Computed values

compound	symmetry	case	theory	remark	result	lab value
ordered Cd1.5Zn1.5As2	P-42m, #111	-	r²SCAN	doubtful	density of states within about 0.2 eV of the Fermi level 0.108 states/eV per atom	-
PdSe4Zr	P2/m, #10	-	r2SCAN+rVV10	-	density of states within about 0.2 eV of the Fermi level 0.221 states/eV per atom	-
NbO2	I4_1/amd, #141	uniaxial strain ∥ [110]: -0.5%	r²SCAN	-	density of states within about 0.2 eV of the Fermi level 0.237 states/eV per atom; energy relative to the unstrained cell 0.257 meV/atom; uniaxial stress, positive in tension -1.233 GPa	-
CGeSi2	P3m1, #156	-	GGA-PBE	-	density of states within about 0.2 eV of the Fermi level 0.133 states/eV per atom	-
AuPtSn8	C222, #21	under biaxial strain of +2.4% in the (010) plane	r²SCAN	doubtful	density of states within about 0.2 eV of the Fermi level 0.422 states/eV per atom	-
NbSi2	P6/mmm, #191	-	GGA-PBEsol	-	density of states within about 0.2 eV of the Fermi level 0.503 states/eV per atom; energy relative to the P6422 structure 476.6 meV/atom	-
CNTaZr	R3m, #160	under biaxial strain of +4.5% in the (0001) plane	GGA-PBE	-	density of states within about 0.2 eV of the Fermi level 0.343 states/eV per atom; mean Fermi velocity 7.035 10⁵ m/s; energy relative to the unstrained cell 70.86 meV/atom; mean in-plane stress, positive in tension 20.44 GPa	-
PdNb2Te6	-	sheet	rev-vdW-DF2	-	density of states within about 0.2 eV of the Fermi level 0.285 states/eV per atom	-
InGa2Bi3	P3m1	-1.6% biaxial strain in the (0001) plane	PBEsol+D3	-	density of states within about 0.2 eV of the Fermi level 0.116 states/eV per atom	-
Sr3Zr3Co2Ni2	Cm	+0.5% biaxial strain in the (100) plane	GGA-PBEsol	-	density of states within about 0.2 eV of the Fermi level 0.982 states/eV per atom; energy relative to the unstrained cell 0.194 meV/atom; mean in-plane stress, positive in tension 0.405 GPa	-
Ga4Te	P-42_1c, #114	-	r²SCAN	-	density of states within about 0.2 eV of the Fermi level 0.417 states/eV per atom	-
CoGe4NiPt2	Pm, #6	-	LAK	-	density of states within about 0.2 eV of the Fermi level 0.339 states/eV per atom	-
Zr2TiNiSi4	Pm	-1.5% biaxial strain in the (100) plane	GGA-PBE	-	density of states within about 0.2 eV of the Fermi level 0.520 states/eV per atom; energy relative to the unstrained cell 4.823 meV/atom; mean in-plane stress, positive in tension -3.294 GPa	-
Al2AsGa2N3	P3m1, #156	lattice fixed to that of Ga2Al2N3P	GGA-PBE	-	density of states within about 0.2 eV of the Fermi level 0.151 states/eV per atom	-
Al2Cu	C2/m, #12	under biaxial strain of -1% in the (001) plane	GGA-PBE	-	density of states within about 0.2 eV of the Fermi level 0.298 states/eV per atom	-
Ge2PbSi	Pmm2, #25	strained +6.75% in shear between [100] and [001]	DFT-LDA	-	density of states within about 0.2 eV of the Fermi level 0.072 states/eV per atom; energy relative to the unstrained cell 17.28 meV/atom; shear stress 3.240 GPa	-
AuHf2	I4/mmm, #139	under biaxial strain of +3% in the (001) plane	DFT-LDA	-	density of states within about 0.2 eV of the Fermi level 0.480 states/eV per atom; mean Fermi velocity 3.971 10⁵ m/s	-
B20 MnSi	-	-	GGA-PBE	-	density of states within about 0.2 eV of the Fermi level 0.618 states/eV per atom; spin polarisation near the Fermi level -47.75 %; largest spin moment on one atom 1.009 μB	ordered moment 0.4 μB (cubic B20, for Mn, 0 K)
AlBiO6Ti2	P4/mmm, #123	at a pressure of 10 GPa	r²SCAN	-	density of states within about 0.2 eV of the Fermi level 0.072 states/eV per atom	-
PtPdNi4	R-3m	-	rSCAN	-	density of states within about 0.2 eV of the Fermi level 1.430 states/eV per atom; spin polarisation near the Fermi level -61.33 %; largest spin moment on one atom 0.861 μB	-
Si2TaTi	Cmmm, #65	-	LAK	-	density of states within about 0.2 eV of the Fermi level 0.474 states/eV per atom; mean Fermi velocity 4.714 10⁵ m/s	-
A15 IrV3	-	-	RPBE	-	density of states within about 0.2 eV of the Fermi level 0.686 states/eV per atom	-
ordered Hf0.5Zr0.5C	P4/mmm, #123	-	DFT-LDA	-	density of states within about 0.2 eV of the Fermi level 0.133 states/eV per atom	-
Ni6GaBi	Pmm2	-	GGA-PBEsol	-	density of states within about 0.2 eV of the Fermi level 0.821 states/eV per atom	-